Simulation summary

When K4Cu2(O2)(OH)6·10H2O [P-1, triclinic] is calculated with r2SCAN+rVV10, the theoretical Eg is 1.79 eV.
When Cr4CoAl2B4 [Immm] is calculated with r2SCAN, the theoretical Eg is 0.00 eV.
When the magnesium tin oxide Mg2SnO4 [I4/mmm, tetragonal] is calculated with r2SCAN+rVV10, the theoretical Eg is 2.52 eV.
When the copper manganese telluride Cu2Mn3Te4 [Pbcn, orthorhombic] is calculated with r2SCAN, the theoretical Eg is 0.54 eV.
When Ir2AsO5 [P2/m, monoclinic] is calculated with r2SCAN+rVV10, the theoretical Eg is 0.00 eV.
Experimentally, AlGaO3 (alloy, R-3c) has a band gap of 6.45 eV (film, XPS energy-loss onset). When monoclinic AlGaO3 is calculated with HSE06, the theoretical Eg is 5.14 eV.
In experiments on LaAlO3 (R-3c), the band gap is 5.6 eV (perovskite). We ran HSE06 on rhombohedral LaAlO3 [R-3c] and found that its theoretical Eg is 5.31 eV.
When the magnesium cobalt oxide MgCo2O3 [Cmc21, orthorhombic] is calculated with HSE06, the theoretical Eg is 2.80 eV.
We ran HSE06 on Sc8Zr3S13 [P-1] and found that its theoretical Eg is 0.00 eV.
When GeTeS [P21/c, monoclinic] is calculated with r2SCAN, the theoretical Eg is 1.49 eV.
We ran r2SCAN on Cd3Be2O5 [P-421m] and found that its theoretical Eg is 0.00 eV.
We ran r2SCAN+U on the magnesium nickel cobalt oxide MgNiCo3O8 [R-3m, rhombohedral] and found that its theoretical Eg is 1.12 eV.
We ran r2SCAN+rVV10 on the manganese gold antimonide Mn2Au3Sb3 [P63cm, hexagonal] and found that its theoretical Eg is 0.00 eV.
We ran r2SCAN+rVV10 on AlGeSe [P2/m, monoclinic] and found that its theoretical Eg is 1.01 eV.
As measured, LiAsSe2 (Cc) has a band gap of 1.11 eV (powder). We ran r2SCAN+rVV10 on LiAsSe2 [Pc, monoclinic] and found that its theoretical Eg is 0.53 eV.
When In2TeSe2 [I41md, tetragonal] is calculated with G0W0 with spin-orbit coupling, the theoretical Eg is 2.48 eV.
When Ba3Y2Ir2O12 [Pn-3m] is calculated with r2SCAN, the theoretical Eg is 0.31 eV.
We ran r2SCAN+U on Mn2MoO6 [P42/mnm] and found that its theoretical Eg is 0.00 eV.
When SnInAu2ScTh [I-4, tetragonal] is calculated with HSE06, the theoretical Eg is 0.24 eV.
We ran HSE06 on CaCsCl3F18 [P3, trigonal] and found that its theoretical Eg is 4.65 eV.
When Sr2ZnO6Se [Pca21, orthorhombic] is calculated with r2SCAN, the theoretical Eg is 2.56 eV.
When the cadmium iron oxide Cd3Fe9O16 [Pm, monoclinic] is calculated with r2SCAN+U, the theoretical Eg is 0.52 eV.
When Ca4AuSb3 [P63/mmc] is calculated with r2SCAN, the theoretical Eg is 0.00 eV.
We ran HSE06 on the chromium technetium oxide CrTcO4 [I41md, tetragonal] and found that its theoretical Eg is 0.34 eV.
When RuLaSiO5 [P212121, orthorhombic] is calculated with r2SCAN, the theoretical Eg is 0.20 eV.
When TeSeO4 [Cc, monoclinic] is calculated with HSE06, the theoretical Eg is 4.18 eV.
When Fe4CrLu2Ca3C10 [Amm2, orthorhombic] is calculated with r2SCAN, the theoretical Eg is 0.00 eV.
When the manganese nitride Mn4N3 [P4/nmm, tetragonal] is calculated with r2SCAN, the theoretical Eg is 0.00 eV.
When AlZr2Se6 [C2/m] is calculated with r2SCAN+rVV10, the theoretical Eg is 0.00 eV.
When the lanthanum rhenium oxide La2Re3O9 [I23, cubic] is calculated with HSE06, the theoretical Eg is 1.72 eV.
We ran GW (G₀W₀@r2SCAN) on K3NaAg4(NO3)4F4 [Pm] (start: r²SCAN) and found that its theoretical Eg is 5.08 eV.
We ran HSE06 on ZrTa2O8 [F222, orthorhombic] and found that its theoretical Eg is 3.62 eV.